- MgLa2TiO6 in C2/m, uniaxial [001] strain of +2.4%: r2SCAN+D3(BJ) V/N 12.1 Å3/atom; vs lab value: unstrained MgLa2TiO6 (P21/c): volume 12.10 Å³/atom (diffraction)
- H2SO4 in C2/c: LDA (remark: without LO-TO splitting) maximum zone-center phonon frequency (no LO-TO splitting) 2410 cm^-1